Relaxed structures from a DFT study of Sn on S's site in Sb2S3 (Pnma)

They can include metastable forms and reference structures, such as a clean host or a free molecule. Learned potentials proposed many of the starting structures, and made any amorphous part.

A periodic cell (S35Sb24Sn, charge +2, atomic moments summing to 1 μB), relaxed in r2SCAN+rVV10 with forces of up to 0.11 eV/Å left:
60
Lattice="0 0 -11.2231 0 -11.4668 0 -11.522 0 0" pbc="T T T"
Sb -5.757 -6.975 -10.582
Sb -9.566 -6.909 -10.239
Sb -1.935 -6.918 -10.201
S -9.613 -1.449 -10.159
S -5.79 -1.423 -10.219
S -1.961 -1.439 -10.151
S -5.759 -9.19 -9.504
S -9.619 -9.203 -9.421
S -1.911 -9.207 -9.384
Sb -7.681 -2.604 -9.017
Sb -3.881 -2.601 -9.025
Sb -0.025 -2.537 -8.863
S -7.685 -6.257 -8.662
S -3.808 -6.264 -8.645
S -11.52 -6.242 -8.551
S -7.643 -0.624 -7.361
S -3.889 -0.611 -7.365
S -0.001 -0.556 -7.35
Sb -11.497 -8.383 -7.156
Sb -3.838 -8.362 -7.138
Sb -7.646 -8.335 -7.142
S -9.598 -3.495 -6.617
S -1.926 -3.488 -6.619
S -5.761 -3.55 -6.512
S -9.576 -7.258 -5.871
S -5.738 -7.152 -5.932
S -1.89 -7.296 -5.848
Sb -5.757 -1.145 -5.652
Sb -9.582 -1.229 -5.605
Sb -1.931 -1.217 -5.618
Sb -11.52 -4.535 -4.986
Sb -7.586 -4.578 -4.902
Sb -3.927 -4.577 -4.901
S -7.658 -10.064 -4.574
S -0.003 -10.132 -4.631
S -3.898 -10.04 -4.585
S -0.003 -2.322 -3.894
S -7.726 -2.362 -3.826
S -3.795 -2.36 -3.827
Sb -9.662 -8.944 -3.436
Sb -1.861 -8.942 -3.428
Sb -5.767 -8.928 -3.282
S -5.751 -5.219 -3.098
S -9.668 -5.232 -3.02
S -1.844 -5.244 -3.009
S -1.911 -10.953 -1.797
S -9.639 -10.92 -1.78
S -5.771 -10.94 -1.76
Sn -11.504 -6.65 -1.718
Sb -5.745 -3.163 -1.595
Sb -9.561 -3.123 -1.581
Sb -1.927 -3.123 -1.593
S -7.708 -7.982 -0.964
S -3.822 -8.004 -0.99
S -11.502 -4.256 -0.281
S -7.664 -4.265 -0.316
S -3.818 -4.253 -0.304
Sb -0.035 -10.406 -0.099
Sb -7.717 -10.271 -0.011
Sb -3.862 -10.287 -0.037

A periodic cell (S35Sb24Sn, charge +4), relaxed in r2SCAN+rVV10 with forces of up to 0.15 eV/Å left:
60
Lattice="0 0 -11.2231 0 -11.4668 0 -11.522 0 0" pbc="T T T"
Sb -7.541 -10.324 -11.218
Sb -3.688 -10.281 -11.204
Sb -11.314 -10.767 -11.032
Sb -5.74 -7.001 -10.641
Sb -9.581 -6.929 -10.238
Sb -1.91 -6.875 -10.174
S -9.717 -1.511 -10.189
S -1.963 -1.489 -10.169
S -5.818 -1.431 -10.241
S -9.658 -9.271 -9.501
S -5.717 -9.167 -9.466
S -1.816 -9.201 -9.453
Sb -7.698 -2.578 -9.022
Sb -3.911 -2.595 -9.037
Sb -0.085 -2.604 -8.767
S -7.765 -6.303 -8.687
S -3.758 -6.263 -8.647
S -11.481 -6.253 -8.534
S -7.688 -0.594 -7.403
S -3.927 -0.599 -7.397
S -0.046 -0.556 -7.368
Sb -3.809 -8.359 -7.173
Sb -11.5 -8.396 -7.089
Sb -7.641 -8.366 -7.146
S -9.635 -3.466 -6.651
S -5.801 -3.532 -6.565
S -1.968 -3.46 -6.648
S -5.749 -7.19 -5.989
S -9.563 -7.279 -5.826
S -1.886 -7.281 -5.848
Sb -5.816 -1.156 -5.721
Sb -9.649 -1.201 -5.615
Sb -2 -1.188 -5.617
Sb -0.041 -4.487 -5.072
Sb -7.624 -4.579 -4.926
Sb -3.975 -4.581 -4.911
S -11.51 -10.124 -4.61
S -7.697 -10.065 -4.477
S -3.797 -10.038 -4.493
S -7.754 -2.362 -3.854
S -3.84 -2.357 -3.856
S -0.038 -2.293 -3.937
Sb -9.622 -8.913 -3.437
Sb -1.866 -8.929 -3.395
Sb -5.732 -8.924 -3.162
S -9.684 -5.198 -3.078
S -5.789 -5.227 -3.129
S -1.898 -5.197 -3.065
S -5.692 -10.968 -1.74
S -9.62 -10.888 -1.672
S -1.738 -10.831 -1.653
Sn -0.031 -6.426 -1.704
Sb -9.548 -3.092 -1.66
Sb -5.786 -3.169 -1.602
Sb -2.005 -3.089 -1.631
S -7.638 -8.028 -0.967
S -3.801 -8.003 -0.987
S -7.705 -4.261 -0.342
S -3.847 -4.257 -0.334
S -11.518 -4.24 -0.325

A periodic cell (S35Sb24Sn, charge -1, atomic moments summing to 0.6 μB), relaxed in r2SCAN+rVV10 with forces of up to 0.12 eV/Å left:
60
Lattice="0 0 -11.2231 0 -11.4668 0 -11.522 0 0" pbc="T T T"
Sb -9.575 -6.839 -10.454
Sb -1.884 -6.838 -10.451
Sb -5.733 -6.874 -10.355
S -5.794 -1.462 -10.173
S -9.594 -1.43 -10.156
S -1.991 -1.443 -10.159
S -5.748 -9.173 -9.458
S -9.619 -9.09 -9.448
S -1.887 -9.09 -9.445
Sb -0.025 -2.533 -8.959
Sb -7.702 -2.594 -8.931
Sb -3.874 -2.59 -8.932
S -11.512 -6.17 -8.684
S -7.58 -6.2 -8.597
S -3.908 -6.212 -8.584
S -7.685 -0.581 -7.384
S -3.866 -0.572 -7.39
S -0.018 -0.539 -7.39
Sb -11.509 -8.25 -7.269
Sb -7.663 -8.274 -7.178
Sb -3.829 -8.285 -7.159
S -9.608 -3.482 -6.619
S -5.771 -3.494 -6.584
S -1.93 -3.48 -6.622
S -9.581 -7.199 -5.912
S -1.888 -7.217 -5.879
S -5.734 -7.221 -5.819
Sb -1.943 -1.211 -5.666
Sb -9.617 -1.215 -5.648
Sb -5.79 -1.163 -5.622
Sb -7.658 -4.566 -4.884
Sb -3.876 -4.562 -4.886
Sb -0.002 -4.593 -4.826
S -7.584 -10.166 -4.653
S -11.517 -10.101 -4.605
S -3.941 -10.133 -4.629
S -7.7 -2.302 -3.879
S -3.84 -2.311 -3.864
S -0.008 -2.314 -3.868
Sb -9.637 -8.995 -3.363
Sb -5.775 -8.983 -3.415
Sb -1.883 -9.021 -3.35
S -9.599 -5.199 -3.085
S -5.763 -5.203 -3.106
S -1.912 -5.207 -3.079
S -9.565 -10.986 -1.791
S -1.956 -11.018 -1.79
S -5.767 -10.93 -1.717
Sb -9.576 -3.162 -1.59
Sb -5.751 -3.18 -1.593
Sb -1.927 -3.162 -1.598
Sn -11.506 -7.609 -1.384
S -7.699 -7.962 -0.962
S -3.81 -7.979 -0.982
S -7.666 -4.296 -0.326
S -3.833 -4.292 -0.327
S -11.506 -4.196 -0.28
Sb -0.024 -10.278 -0.106
Sb -7.707 -10.236 -0.025
Sb -3.856 -10.242 -0.026

A periodic cell (S35Sb24Sn, charge +1, atomic moments summing to 0.5 μB), relaxed in r2SCAN+rVV10:
60
Lattice="0 0 -11.2231 0 -11.4668 0 -11.522 0 0" pbc="T T T"
Sb -5.746 -6.972 -10.544
Sb -9.579 -6.945 -10.261
Sb -1.922 -6.967 -10.226
S -9.598 -1.417 -10.174
S -5.781 -1.431 -10.201
S -1.964 -1.427 -10.162
S -5.759 -9.211 -9.515
S -9.622 -9.215 -9.399
S -1.913 -9.227 -9.365
Sb -7.694 -2.576 -8.987
Sb -3.86 -2.589 -8.992
Sb -0.015 -2.511 -8.913
S -3.827 -6.27 -8.665
S -7.653 -6.244 -8.685
S -0.004 -6.24 -8.567
S -7.657 -0.587 -7.372
S -3.871 -0.591 -7.379
S 0 -0.535 -7.364
Sb -11.508 -8.352 -7.153
Sb -3.83 -8.35 -7.101
Sb -7.659 -8.302 -7.14
S -9.592 -3.483 -6.619
S -1.918 -3.475 -6.625
S -5.759 -3.506 -6.535
S -9.575 -7.231 -5.875
S -5.739 -7.128 -5.921
S -1.896 -7.282 -5.831
Sb -9.595 -1.21 -5.628
Sb -1.927 -1.204 -5.638
Sb -5.755 -1.144 -5.637
Sb -11.517 -4.527 -4.961
Sb -7.615 -4.551 -4.89
Sb -3.913 -4.554 -4.898
S -11.513 -10.154 -4.618
S -7.636 -10.045 -4.604
S -3.941 -10.042 -4.611
S -0.003 -2.305 -3.895
S -7.699 -2.316 -3.845
S -3.811 -2.322 -3.846
Sb -9.652 -9.022 -3.38
Sb -1.838 -9.055 -3.306
Sb -5.762 -8.921 -3.312
S -9.61 -5.181 -3.069
S -5.75 -5.205 -3.106
S -1.878 -5.216 -3.048
S -1.95 -11.065 -1.815
S -9.615 -10.982 -1.801
S -5.786 -10.937 -1.76
Sn -11.482 -6.707 -1.708
Sb -5.739 -3.169 -1.594
Sb -9.548 -3.108 -1.583
Sb -1.928 -3.13 -1.587
S -7.739 -7.988 -0.955
S -3.79 -8.033 -0.985
S -7.66 -4.268 -0.322
S -3.816 -4.272 -0.308
S -11.492 -4.209 -0.271
Sb -0.062 -10.179 -0.232
Sb -7.733 -10.279 -0.01
Sb -3.892 -10.309 -0.026

A periodic cell (S35Sb24Sn, charge +3, atomic moments summing to 0.5 μB), relaxed in r2SCAN+rVV10 with forces of up to 0.13 eV/Å left:
60
Lattice="0 0 -11.2231 0 -11.4668 0 -11.522 0 0" pbc="T T T"
Sb -7.709 -10.305 -11.202
Sb -5.767 -6.996 -10.632
S -5.787 -1.415 -10.251
Sb -9.584 -6.952 -10.186
Sb -1.931 -6.943 -10.159
S -9.623 -1.451 -10.18
S -1.94 -1.443 -10.178
S -5.764 -9.183 -9.498
S -9.619 -9.25 -9.396
S -1.925 -9.237 -9.373
Sb -7.68 -2.606 -9.063
Sb -3.873 -2.595 -9.064
Sb -0.02 -2.524 -8.836
S -7.736 -6.252 -8.683
S -3.786 -6.255 -8.665
S -11.521 -6.258 -8.527
S -7.641 -0.612 -7.4
S -3.889 -0.602 -7.403
S -0.003 -0.526 -7.36
Sb -11.509 -8.4 -7.083
Sb -7.668 -8.319 -7.133
Sb -3.835 -8.342 -7.148
S -9.596 -3.467 -6.648
S -1.927 -3.461 -6.649
S -5.75 -3.54 -6.531
S -5.756 -7.124 -5.964
S -9.589 -7.25 -5.845
S -1.909 -7.289 -5.838
Sb -5.765 -1.153 -5.731
Sb -9.592 -1.201 -5.623
Sb -1.935 -1.194 -5.625
Sb -11.515 -4.486 -5.074
Sb -7.578 -4.579 -4.913
Sb -3.92 -4.568 -4.914
S -0.016 -10.129 -4.607
S -7.694 -10.034 -4.524
S -3.86 -10.005 -4.532
S -0.004 -2.289 -3.941
S -7.72 -2.358 -3.84
S -3.786 -2.353 -3.831
Sb -9.628 -8.988 -3.376
Sb -1.912 -8.985 -3.366
Sb -5.77 -8.9 -3.177
S -9.649 -5.18 -3.069
S -5.748 -5.213 -3.12
S -1.857 -5.204 -3.054
S -9.624 -10.961 -1.76
S -1.923 -10.982 -1.776
S -5.771 -10.947 -1.744
Sn -11.506 -6.436 -1.69
Sb -9.519 -3.075 -1.635
Sb -5.743 -3.143 -1.624
Sb -1.961 -3.09 -1.635
S -7.701 -8.016 -0.971
S -3.839 -8.034 -0.998
S -11.48 -4.247 -0.298
S -7.664 -4.244 -0.348
S -3.816 -4.243 -0.336
Sb -0.023 -10.424 -0.072
Sb -3.855 -10.317 -0.002

A periodic cell (S35Sb24Sn, charge -2), relaxed in r2SCAN+rVV10 with forces of up to 0.21 eV/Å left:
60
Lattice="0 0 -11.2231 0 -11.4668 0 -11.522 0 0" pbc="T T T"
Sb -0.004 -10.212 -11.209
Sb -5.754 -7.004 -10.478
Sb -9.606 -6.763 -10.379
Sb -1.909 -6.783 -10.41
S -9.579 -1.464 -10.184
S -5.785 -1.469 -10.182
S -1.972 -1.475 -10.164
S -5.75 -9.23 -9.466
S -9.581 -9.106 -9.51
S -1.949 -9.123 -9.537
Sb -7.704 -2.566 -8.935
Sb -3.862 -2.57 -8.921
Sb -0.011 -2.582 -8.846
S -7.616 -6.271 -8.714
S -3.89 -6.27 -8.711
Sn -0.027 -5.768 -8.534
S -7.688 -0.545 -7.402
S -3.861 -0.542 -7.404
S -0.017 -0.454 -7.36
Sb -7.647 -8.305 -7.163
Sb -3.822 -8.292 -7.16
Sb -11.493 -8.234 -7.178
S -9.637 -3.39 -6.644
S -5.759 -3.446 -6.605
S -1.886 -3.403 -6.646
S -5.732 -7.2 -5.915
S -9.515 -7.227 -5.848
S -1.948 -7.241 -5.82
Sb -5.78 -1.167 -5.627
Sb -9.63 -1.097 -5.646
Sb -1.928 -1.102 -5.647
Sb -7.673 -4.557 -4.865
Sb -3.836 -4.559 -4.862
Sb -11.518 -4.518 -4.903
S -7.741 -10.119 -4.583
S -3.83 -10.118 -4.564
S -0.016 -10.054 -4.476
S -7.682 -2.284 -3.897
S -3.849 -2.287 -3.891
S -0.006 -2.253 -3.895
Sb -9.592 -8.974 -3.268
Sb -1.954 -8.969 -3.264
Sb -5.772 -9.053 -3.173
S -9.598 -5.177 -3.129
S -5.754 -5.206 -3.129
S -1.911 -5.164 -3.12
S -5.779 -11.146 -1.797
S -9.62 -11.008 -1.744
S -1.901 -11.019 -1.738
Sb -9.559 -3.155 -1.602
Sb -5.742 -3.159 -1.599
Sb -1.917 -3.135 -1.598
S -3.951 -8.194 -1.173
S -7.59 -8.155 -1.135
S -0.003 -8.021 -1.068
S -7.653 -4.312 -0.365
S -3.831 -4.274 -0.355
S -11.5 -4.222 -0.355
Sb -3.808 -10.36 -0.038
Sb -7.711 -10.341 -0.044

A periodic cell (S35Sb24Sn), relaxed in r2SCAN+rVV10 with forces of up to 0.16 eV/Å left:
60
Lattice="0 0 -11.2231 0 -11.4668 0 -11.522 0 0" pbc="T T T"
Sb -7.693 -10.294 -11.212
Sb -5.743 -6.941 -10.484
Sb -9.591 -6.802 -10.462
Sb -2.007 -7.113 -10.395
S -5.746 -1.452 -10.182
S -1.949 -1.467 -10.179
S -9.589 -1.416 -10.18
S -5.793 -9.206 -9.503
S -9.544 -9.134 -9.55
S -1.936 -9.336 -9.394
Sb -3.844 -2.571 -8.902
Sb -11.511 -2.478 -8.852
Sb -7.685 -2.494 -8.891
S -7.607 -6.219 -8.785
S -3.866 -6.343 -8.715
Sn -11.145 -5.77 -8.235
S -7.675 -0.483 -7.374
S -3.848 -0.547 -7.39
Sb -0.221 -8.423 -7.323
Sb -7.724 -8.24 -7.31
S -11.516 -0.448 -7.347
Sb -3.95 -8.38 -7.097
S -5.764 -3.425 -6.615
S -1.887 -3.394 -6.631
S -9.611 -3.346 -6.621
S -9.747 -7.033 -6.25
S -2.018 -7.316 -5.866
S -5.8 -7.175 -5.932
Sb -5.766 -1.157 -5.618
Sb -9.632 -1.086 -5.597
Sb -1.959 -1.127 -5.608
Sb -7.673 -4.529 -4.855
Sb -3.842 -4.546 -4.882
Sb -0.013 -4.495 -4.866
S -3.855 -10.11 -4.617
S -7.728 -9.937 -4.553
S -0.005 -10.03 -4.487
S -7.67 -2.274 -3.854
S -3.834 -2.282 -3.897
S -11.515 -2.234 -3.864
Sb -1.956 -8.946 -3.38
Sb -5.803 -8.948 -3.278
Sb -9.645 -8.895 -3.165
S -9.596 -5.207 -3.133
S -5.74 -5.203 -3.136
S -1.904 -5.193 -3.135
S -9.611 -10.961 -1.783
S -5.663 -11.013 -1.813
S -1.928 -11.002 -1.772
Sb -9.572 -3.22 -1.578
Sb -5.715 -3.205 -1.569
Sb -1.894 -3.205 -1.555
S -7.559 -8.143 -1.181
S -0.024 -8.062 -1.009
S -3.725 -8.024 -0.901
S -3.794 -4.353 -0.317
S -11.497 -4.311 -0.316
S -7.63 -4.31 -0.34
Sb -3.846 -10.417 -0.077
Sb -0.005 -10.334 -0.057

A periodic cell (S35Sb24Sn, atomic moments summing to 1.2 μB), relaxed in r2SCAN+rVV10 with forces of up to 0.11 eV/Å left:
60
Lattice="0 0 -11.2231 0 -11.4668 0 -11.522 0 0" pbc="T T T"
Sb -5.717 -6.959 -10.494
Sb -9.518 -6.952 -10.449
Sb -1.911 -6.95 -10.4
S -5.786 -1.452 -10.185
S -9.589 -1.426 -10.185
S -1.966 -1.431 -10.185
S -9.585 -9.211 -9.481
S -5.75 -9.21 -9.495
S -1.932 -9.231 -9.485
Sb -7.7 -2.54 -8.907
Sb -3.858 -2.537 -8.91
Sb -0.011 -2.467 -8.871
S -7.634 -6.284 -8.746
S -3.84 -6.285 -8.733
Sn -11.467 -5.764 -8.445
S -7.684 -0.522 -7.382
S -3.861 -0.525 -7.383
S -0.014 -0.445 -7.348
Sb -0.002 -8.401 -7.244
Sb -7.648 -8.305 -7.183
Sb -3.831 -8.299 -7.16
S -9.63 -3.388 -6.635
S -5.76 -3.44 -6.607
S -1.901 -3.406 -6.631
S -9.598 -7.219 -5.974
S -1.893 -7.21 -5.951
S -5.738 -7.164 -5.933
Sb -5.777 -1.167 -5.624
Sb -9.61 -1.126 -5.618
Sb -1.933 -1.137 -5.622
Sb -3.845 -4.553 -4.861
Sb -7.681 -4.544 -4.871
Sb -0.003 -4.522 -4.835
S -7.718 -10.023 -4.589
S -3.854 -10.03 -4.562
S -0.02 -10.032 -4.497
S -7.689 -2.285 -3.881
S -3.848 -2.291 -3.873
S -0.007 -2.249 -3.871
Sb -5.773 -8.951 -3.277
Sb -9.617 -8.919 -3.301
Sb -1.935 -8.922 -3.263
S -9.599 -5.2 -3.118
S -5.763 -5.213 -3.131
S -1.913 -5.2 -3.114
S -9.597 -10.958 -1.79
S -5.782 -11.005 -1.807
S -1.931 -10.975 -1.775
Sb -9.581 -3.194 -1.573
Sb -5.745 -3.209 -1.576
Sb -1.91 -3.187 -1.576
S -3.881 -8.09 -1.069
S -7.657 -8.058 -1.043
S -11.521 -8.037 -1.024
S -11.504 -4.287 -0.323
S -7.67 -4.324 -0.323
S -3.819 -4.315 -0.327
Sb -7.695 -10.337 -0.047
Sb -3.855 -10.34 -0.031
Sb -0.011 -10.303 -0.049

A periodic cell (S35Sb24Sn, charge +2), relaxed in r2SCAN+rVV10 with forces of up to 0.11 eV/Å left:
60
Lattice="0 0 -11.2231 0 -11.4668 0 -11.522 0 0" pbc="T T T"
Sb -9.461 -7.077 -10.998
Sb -5.372 -6.895 -10.565
S -9.686 -1.377 -10.203
S -5.858 -1.421 -10.163
S -2.038 -1.441 -10.168
Sb -1.562 -7.051 -9.887
S -9.619 -9.117 -9.609
S -1.926 -9.435 -9.446
S -5.804 -9.094 -9.443
Sb -7.76 -2.468 -8.904
Sb -0.097 -2.44 -8.926
S -7.683 -6.183 -8.813
Sb -3.937 -2.558 -8.849
S -3.673 -6.325 -8.653
Sn -10.119 -5.446 -8.157
Sb -7.616 -8.273 -7.463
Sb -0.185 -8.384 -7.379
S -3.934 -0.545 -7.351
S -7.774 -0.489 -7.349
S -0.043 -0.493 -7.342
Sb -3.865 -8.427 -7.11
S -5.854 -3.456 -6.6
S -1.98 -3.456 -6.641
S -9.626 -3.412 -6.5
S -9.794 -7.069 -6.199
S -5.76 -7.228 -6.004
S -1.951 -7.298 -5.899
Sb -5.85 -1.196 -5.588
Sb -2.022 -1.217 -5.602
Sb -9.694 -1.085 -5.597
Sb -3.917 -4.555 -4.882
Sb -7.723 -4.574 -4.767
S -7.746 -9.941 -4.666
Sb -0.1 -4.562 -4.704
S -3.879 -10.083 -4.612
S -0.02 -10.069 -4.538
S -3.903 -2.298 -3.888
S -7.749 -2.302 -3.82
S -0.089 -2.272 -3.819
Sb -5.794 -8.898 -3.455
Sb -1.939 -8.915 -3.402
Sb -9.646 -8.958 -3.274
S -5.793 -5.212 -3.08
S -2.006 -5.238 -3.07
S -9.676 -5.23 -3.041
S -9.538 -10.983 -1.813
S -1.965 -10.957 -1.8
S -5.774 -10.905 -1.846
Sb -9.672 -3.184 -1.525
Sb -5.803 -3.2 -1.528
Sb -1.98 -3.231 -1.524
S -11.498 -8.1 -1.097
S -7.604 -8.04 -1.121
S -3.695 -7.974 -0.913
S -7.735 -4.29 -0.292
S -3.899 -4.337 -0.256
S -0.059 -4.302 -0.266
Sb -11.471 -10.374 -0.07
Sb -7.59 -10.352 -0.081
Sb -3.762 -10.315 -0.089

A periodic cell (S35Sb24Sn, charge +4), relaxed in r2SCAN+rVV10 with forces of up to 0.14 eV/Å left:
60
Lattice="0 0 -11.2231 0 -11.4668 0 -11.522 0 0" pbc="T T T"
Sb -0.009 -10.271 -11.22
Sb -9.504 -6.981 -10.708
Sb -2.044 -6.974 -10.679
Sb -5.768 -6.769 -10.367
S -9.562 -1.377 -10.237
S -5.777 -1.38 -10.23
S -1.988 -1.384 -10.248
S -9.663 -9.127 -9.543
S -5.767 -9.093 -9.476
S -1.873 -9.14 -9.532
Sb -0.01 -2.452 -9.097
Sb -7.659 -2.538 -8.964
Sb -3.874 -2.536 -8.969
S -7.724 -6.232 -8.763
S -3.808 -6.229 -8.767
Sb -7.688 -8.335 -7.353
Sb -3.816 -8.346 -7.375
Sn -11.507 -5.292 -7.387
S -7.663 -0.572 -7.359
S -3.857 -0.57 -7.372
S -0.003 -0.568 -7.407
Sb -11.498 -8.897 -6.762
S -9.519 -3.517 -6.72
S -1.989 -3.516 -6.737
S -5.748 -3.548 -6.567
S -1.745 -7.23 -6.161
S -5.745 -7.255 -6.054
S -9.732 -7.232 -6.103
Sb -9.58 -1.268 -5.673
Sb -1.932 -1.263 -5.695
Sb -5.761 -1.234 -5.595
Sb -7.612 -4.616 -4.886
Sb -3.887 -4.612 -4.882
S -7.704 -9.995 -4.645
S -3.855 -10.005 -4.644
S -0.034 -10.089 -4.489
Sb -11.503 -4.686 -4.36
S -7.711 -2.358 -3.905
S -3.803 -2.364 -3.894
S -11.52 -2.345 -3.812
Sb -5.771 -8.808 -3.59
Sb -9.533 -8.913 -3.216
Sb -2.018 -8.919 -3.218
S -5.753 -5.226 -3.117
S -9.569 -5.28 -2.946
S -1.91 -5.292 -2.946
S -9.564 -10.949 -1.798
S -1.972 -10.942 -1.795
S -5.765 -10.77 -1.808
Sb -5.743 -3.178 -1.593
Sb -9.567 -3.128 -1.502
Sb -1.921 -3.141 -1.513
S -0.006 -8.063 -1.137
S -7.742 -7.942 -1.034
S -3.798 -7.933 -1.004
S -7.64 -4.288 -0.304
S -3.833 -4.308 -0.316
S -11.491 -4.208 -0.244
Sb -7.668 -10.298 -0.08
Sb -3.876 -10.291 -0.056

A periodic cell (S35Sb24Sn, charge -1, atomic moments summing to 0.6 μB), relaxed in r2SCAN+rVV10 with forces of up to 0.16 eV/Å left:
60
Lattice="0 0 -11.2231 0 -11.4668 0 -11.522 0 0" pbc="T T T"
Sb -5.755 -6.992 -10.481
Sb -1.923 -6.943 -10.368
Sb -9.591 -6.785 -10.406
S -5.771 -1.469 -10.19
S -1.964 -1.464 -10.175
S -9.578 -1.439 -10.187
S -5.77 -9.229 -9.477
S -1.927 -9.226 -9.469
S -9.576 -9.13 -9.536
Sb -3.851 -2.565 -8.913
Sb -7.696 -2.543 -8.922
Sb 0 -2.508 -8.846
S -7.628 -6.255 -8.729
S -3.864 -6.316 -8.718
Sn -11.463 -5.765 -8.476
S -7.683 -0.524 -7.394
S -3.859 -0.54 -7.398
S -0.008 -0.438 -7.356
Sb -7.69 -8.281 -7.193
Sb -0.068 -8.325 -7.2
Sb -3.873 -8.341 -7.117
S -9.634 -3.381 -6.643
S -5.762 -3.436 -6.609
S -1.884 -3.391 -6.647
S -9.615 -7.173 -5.968
S -5.758 -7.178 -5.926
S -1.969 -7.266 -5.837
Sb -5.777 -1.16 -5.627
Sb -9.63 -1.106 -5.632
Sb -1.945 -1.112 -5.626
Sb -7.667 -4.547 -4.864
Sb -3.835 -4.547 -4.875
Sb 0 -4.513 -4.88
S -3.836 -10.095 -4.581
S -7.723 -10.032 -4.573
S -0.008 -10.049 -4.481
S -7.681 -2.283 -3.885
S -3.84 -2.28 -3.899
S -0.003 -2.247 -3.884
Sb -1.947 -8.958 -3.281
Sb -9.608 -8.926 -3.261
Sb -5.778 -9.003 -3.204
S -9.597 -5.19 -3.133
S -5.746 -5.203 -3.14
S -1.91 -5.179 -3.13
S -5.727 -11.088 -1.808
S -9.608 -10.969 -1.778
S -1.92 -11.014 -1.757
Sb -9.568 -3.185 -1.595
Sb -5.727 -3.186 -1.577
Sb -1.908 -3.17 -1.583
S -7.574 -8.14 -1.156
S -3.869 -8.119 -1.065
S -0.027 -8.029 -1.041
S -7.645 -4.319 -0.361
S -11.502 -4.267 -0.345
S -3.81 -4.324 -0.34
Sb -3.837 -10.378 -0.057
Sb -11.519 -10.259 -0.021
Sb -7.713 -10.318 -0.033

A periodic cell (S35Sb24Sn, charge +1, atomic moments summing to 0.6 μB), relaxed in r2SCAN+rVV10 with forces of up to 0.12 eV/Å left:
60
Lattice="0 0 -11.2231 0 -11.4668 0 -11.522 0 0" pbc="T T T"
Sb -7.668 -10.324 -11.215
Sb -9.528 -6.961 -10.62
Sb -2.005 -7.086 -10.396
Sb -5.709 -6.899 -10.45
S -9.6 -1.415 -10.177
S -5.762 -1.445 -10.178
S -1.949 -1.439 -10.183
S -9.579 -9.184 -9.536
S -5.795 -9.177 -9.488
S -1.93 -9.323 -9.41
Sb -7.692 -2.499 -8.872
Sb -3.851 -2.545 -8.894
Sb -0.002 -2.456 -8.868
S -7.649 -6.24 -8.805
S -3.846 -6.312 -8.697
Sn -10.934 -5.746 -8.207
Sb -0.183 -8.423 -7.362
S -7.675 -0.479 -7.367
S -3.848 -0.532 -7.377
Sb -7.698 -8.26 -7.309
S -11.512 -0.456 -7.347
Sb -3.908 -8.365 -7.116
S -9.594 -3.351 -6.604
S -5.76 -3.426 -6.612
S -1.895 -3.415 -6.623
S -9.72 -7.07 -6.202
S -1.972 -7.285 -5.911
S -5.789 -7.177 -5.943
Sb -5.766 -1.162 -5.611
Sb -1.943 -1.156 -5.613
Sb -9.61 -1.092 -5.594
Sb -3.839 -4.542 -4.873
Sb -7.672 -4.522 -4.848
Sb -0.012 -4.507 -4.793
S -3.887 -10.055 -4.598
S -7.73 -9.929 -4.577
S -0.029 -10.045 -4.484
S -3.834 -2.282 -3.884
S -7.67 -2.27 -3.845
S -11.515 -2.234 -3.848
Sb -5.798 -8.888 -3.367
Sb -1.949 -8.908 -3.373
Sb -9.667 -8.925 -3.196
S -9.594 -5.213 -3.108
S -5.742 -5.208 -3.127
S -1.908 -5.205 -3.111
S -9.589 -10.972 -1.782
S -1.963 -10.967 -1.782
S -5.72 -10.918 -1.801
Sb -9.583 -3.212 -1.556
Sb -5.726 -3.219 -1.564
Sb -1.892 -3.204 -1.54
S -7.64 -8.073 -1.072
S -0.011 -8.076 -1.022
S -3.722 -7.988 -0.888
S -11.498 -4.316 -0.299
S -7.649 -4.315 -0.313
S -3.794 -4.345 -0.301
Sb -3.852 -10.382 -0.061
Sb -0.018 -10.368 -0.072

A periodic cell (S35Sb24Sn, charge +3, atomic moments summing to 0.5 μB), relaxed in r2SCAN+rVV10:
60
Lattice="0 0 -11.2231 0 -11.4668 0 -11.522 0 0" pbc="T T T"
Sb -0.021 -10.311 -11.2
Sb -2.042 -6.989 -10.657
Sb -9.684 -6.952 -10.488
Sb -5.84 -6.79 -10.429
S -9.582 -1.391 -10.22
S -5.757 -1.404 -10.194
S -1.96 -1.393 -10.232
S -9.633 -9.213 -9.515
S -1.903 -9.172 -9.52
S -5.775 -9.103 -9.472
Sb -0.011 -2.461 -9.029
Sb -7.669 -2.515 -8.923
Sb -3.851 -2.516 -8.915
S -3.867 -6.224 -8.81
S -7.726 -6.234 -8.742
Sn -11.287 -5.645 -7.741
Sb -3.837 -8.313 -7.411
S -0.002 -0.568 -7.367
S -7.674 -0.527 -7.357
S -3.843 -0.533 -7.36
Sb -7.626 -8.337 -7.335
Sb -11.49 -8.969 -6.774
S -9.559 -3.494 -6.666
S -5.742 -3.477 -6.603
S -1.916 -3.484 -6.637
S -1.656 -7.167 -6.341
S -9.749 -7.216 -6.162
S -5.734 -7.23 -6.05
Sb -9.584 -1.237 -5.626
Sb -5.771 -1.198 -5.61
Sb -1.951 -1.239 -5.624
Sb -7.633 -4.601 -4.871
Sb -3.848 -4.585 -4.898
S -7.729 -9.91 -4.601
S -3.831 -9.937 -4.629
Sb -0.006 -4.579 -4.607
S -0.033 -10.058 -4.479
S -7.691 -2.338 -3.896
S -3.827 -2.341 -3.883
S -11.501 -2.28 -3.798
Sb -5.773 -8.823 -3.466
Sb -2.013 -8.893 -3.2
Sb -9.529 -8.846 -3.118
S -5.744 -5.214 -3.125
S -9.574 -5.256 -3.05
S -1.911 -5.268 -3.046
S -9.605 -10.942 -1.794
S -1.958 -10.934 -1.792
S -5.746 -10.827 -1.821
Sb -5.74 -3.204 -1.573
Sb -1.908 -3.197 -1.558
Sb -9.567 -3.202 -1.545
S -0.019 -8.057 -1.049
S -7.778 -7.99 -1.044
S -3.807 -7.967 -1.004
S -11.493 -4.273 -0.282
S -7.637 -4.311 -0.289
S -3.817 -4.323 -0.309
Sb -7.715 -10.291 -0.063
Sb -3.88 -10.325 -0.055
